revPBE+D3 gives β-GaSe [P63/mmc] a calculated band gap of 1.04 eV. Measurements on it find a band gap of 1.98 eV (295 K, optical absorption). r2SCAN gives a La₂ScAlO₆(112̄0) slab [R3̄] (thickness t = 8.3 Å) a calculated band gap of 4.07 eV. HSE06@PBE gives a Li₂TaNbO₆(112̄0) slab [R3̄] (thickness t = 10.4 Å) (remark: doubtful: the cells may differ in a second way, such as a distortion that only some of them made, so their differences needn't come from the stated change) a calculated band gap of 5.14 eV. PBEsol predicts that Ta₄AsP₃ [C2] has a calculated band gap of 0.00 eV. HSE06@PBE gives a SnS₂(001) slab [Fd3̄m] (thickness t = 10.4 Å) a calculated band gap of 1.79 eV. Experiment gives bulk SnS2 (2H, P-3m1) a band gap of 2.2 eV (indirect). PBEsol gives the (100) surface of InGa2Al2P5 [Imm2] (5.9 Å film) (remark: doubtful: the gap is so narrow that the bands may be crossed or inverted) a calculated band gap of 0.12 eV. PBE gives an Al₆SbP₂As₃(101̄0) slab [P31m] (thickness t = 12.0 Å) a calculated band gap of 1.58 eV. r2SCAN+D3(BJ) predicts that a 2D sheet of InSbSTe₂ [R3m] (3-layer) has a calculated band gap of 0.54 eV. r2SCAN predicts that the (010) surface of Al2In2BP5 [Cm] (5.8 Å film) has a calculated band gap of 0.63 eV. PBEsol predicts that a Si₃GeSn₂(100) slab [I4̄m2] (H-capped slab of thickness 4.1 Å) has a calculated band gap of 1.37 eV. PBE predicts that an In₂AlP₃(112̄0) slab [P3m1] (thickness t = 6.2 Å) has a calculated band gap of 0.76 eV. revPBE+SOC gives the (0001) surface of Pt2Si3 [P63/mmc] (6.1 Å film) a calculated band gap of 0.00 eV.